DFT results

Crystal  Symmetry  Case  Theory  Result  experiment
Na2CdSnS4  I-42m, tetragonal  -  r²SCAN  maximum electromechanical coupling coefficient k_t² 2.6 %; largest d33 over all crystal orientations 19.1 pC/N; e33,max 0.29 C/m2; largest g33 over all crystal orientations 275.0 mV m/N; hydrostatic charge constant (dh) 0.0 pC/N; maximum shear piezoelectric coefficient 46.1 pC/N  -
LiAuF4  P4_2/m, tetragonal  -  r2SCAN+rVV10  average volume per atom 13.6 Å³ per atom  LiAuF4 (C2/c): volume = 12.22 Å³/atom (diffraction)
TiOF  P4/mmm, tetragonal  -  r2SCAN+rVV10  transparency bandwidth above the lowest plasmon energy 1.97 eV; bandwidth of hyperbolic dispersion 0.74 eV; metric chroma (C*) 29; color coordinate L* 76; CIE a* 3; yellowness (b*) 28  -
MoO2Cl2  Cmc2_1, orthorhombic  -  the Bethe-Salpeter equation (on r2SCAN's bands)  BSE binding energy of the lowest singlet exciton 1.166 eV; energy of the first bright exciton relative to the lowest singlet exciton 454 meV; total oscillator strength of the lowest bright exciton 0.23 per nm³; lowest bright exciton oscillator strength for optimally polarised light 0.7 per nm³; energy of the lowest singlet exciton relative to the lowest triplet 471.6 meV  -
TbNi2Sn  Fm-3m, cubic  -  GGA-PBEsol  mean linear thermal expansion coefficient at room temperature (full QHA, PBEsol) 20.2 ppm/K; fraction of the positive thermal expansion canceled by negative-Grüneisen modes at room temperature (PBEsol) 0.0 %  -
W2BeB  Amm2, orthorhombic  -  r²SCAN  average volume per atom 10.8 Å³ per atom  -
Ag2ZnTeI2  P3m1, trigonal  -  r2SCAN+rVV10, averaged at 300 K  average effective mass of holes 0.67 m_0  -
wurtzite BeO  P63mc  carriers: holes  PBEsol, with HSE06's band energies  HSE06 valence-band density-of-states mass 2.10 m_0  -
LuMg2Ni  Cmcm, orthorhombic  -  r²SCAN  crystal density 5.66 g cm⁻³; energy above the convex hull of competing phases -3 meV atom⁻¹; cohesive energy 3.35 eV atom⁻¹; DOS at the Fermi level 0.47 per eV per atom  -
Na2SiO3  Cmc2_1, orthorhombic  -  r²SCAN  average volume per atom 12.7 Å³ per atom  volume = 12.58 Å³/atom (diffraction)
MgNiF6  P312  -  r2SCAN+U  formation energy -2.40 eV atom⁻¹  -
TlAgTe  F-43m, cubic  -  r²SCAN  net spin moment 0.00 μ_B/atom  -
NaSrBrCl2  P6_3mc, hexagonal  -  GGA-PBEsol  computed Eg 4.63 eV  -
Sr2CuO3  Immm, orthorhombic  -  r2SCAN, from the optical spectrum  plasma frequency of the Drude term 2.52 eV  -
PbI2  C2/m, monoclinic  -  HSE  computed Eg 2.92 eV  PbI2 (P-3m1): band gap = 2.3 eV
CsHoCdTe3  Cmcm  element: Cs  PBEsol, harmonic  DFT-PBEsol per-axis ⟨u²⟩^(1/2) of Cs at T = 298 K 0.177 angstrom  -
ordered CuI0.5Br0.5  Pnma, orthorhombic  -  r2SCAN+D4  electron density-of-states effective mass 0.28 m_0; minimum energy separation to the next conduction band for states near the CBM 0.76 eV; electron effective mass in the lightest direction 0.23 m_0; heaviest principal electron mass 0.33 m_0; CB to CB+1 separation ΔE at the CBM k-point 0.90 eV; hole DOS mass 3.82 m_0  -
TlBiS2  R-3m, rhombohedral  -  HSE  computed Eg 0.93 eV  band gap = 0.4 eV
BiBr3  C2/m  -  r2SCAN+rVV10  computed Eg 3.03 eV  -
Ac2BiPo  P4/mmm, tetragonal  -  linear response in PBEsol  dimensionless e-ph coupling constant 0.28  -
chalcopyrite ZnGeAs2  I-42d, tetragonal  -  r2SCAN, of the electrons alone, at long wavelengths  optical birefringence 0.069; optical index n 3.650  refractive index = 3.5 (experimental value quoted from a compilation)
HfSeS2  Pm, monoclinic  -  HSE06 with spin-orbit coupling  Eg,dir − Eg (HSE06+SOC) 0.35 eV; spin–orbit lowering of the HSE06 gap Eg 0.05 eV  -
Be3As2  Pmma, orthorhombic  -  r²SCAN  net spin moment 0.00 μ_B/atom  -
W2IrN  P-6m2, hexagonal  -  GGA-PBEsol  phonon-limited resistivity along the most conductive direction at room temperature 13.72 μΩ·cm; ratio of the resistivity along the least conductive direction to that along the most conductive 1.50; square-wire resistivity ρ (w = 8 nm, T = 300 K) 18.3 μΩ·cm  -
Pb3MgO4  P63/m  -  r²SCAN  crystal density 6.88 g cm⁻³; cohesive energy 4.33 eV atom⁻¹  -
Cs3NbS4  I-43m, cubic  -  HSE  computed Eg 3.38 eV  -
LuPtAu  I4mm, tetragonal  -  linear response in PBEsol  dimensionless e-ph coupling constant 0.29  -
SrZnSi  P6_3/mmc, hexagonal  -  r²SCAN  bandwidth of hyperbolic dispersion 0.00 eV; metric chroma (C*) 14; color coordinate L* 75; CIE a* -4; yellowness (b*) 13; minimum plasma energy over polarizations 0.95 eV  -
URu3B  Pm-3m  -  r²SCAN  average volume per atom 14.4 Å³ per atom  -
Hg6(PF6)Te4F3  R-3, rhombohedral  -  r²SCAN  formation energy -1.50 eV atom⁻¹  -
NaLi2Sb  I-4m2, tetragonal  -  r²SCAN  r2SCAN electronic dielectric constant 8.11  -
BaAu2GeS4  I222, orthorhombic  -  r2SCAN+rVV10  electron density-of-states effective mass 0.33 m_0; electron effective mass in the lightest direction 0.27 m_0; heaviest principal electron mass 0.42 m_0; CB to CB+1 separation ΔE at the CBM k-point 1.85 eV; hole DOS mass 0.62 m_0; smallest principal effective mass of holes 0.32 m_0  -